C6H10N3O6PZn (P-1): theory against experiment

Volume
- calculated, r²SCAN+rVV10: 9.29 Å³/atom
- expt.: 9.52 Å³/atom (100 K, diffraction)